Simulation summary

formula  space group  system  theory  EA [eV]  experiment
La₃LuO₆(112̄0) slab  #156  film thickness 5.8 Å  PBE  1.38  -
CuPt-ordered As₂GaIn(112̄0) slab  -  film thickness 4.2 Å  PBE  3.66  -
CaC2  I4/mmm  (001) surface, 12.7 Å film  HSE06  3.99  -
zincblende GaP(110) slab  -  film thickness 11.5 Å  PBEsol+D3  4.32  electron affinity 3.74 eV ((110) face, photoemission ionisation energy less the band gap)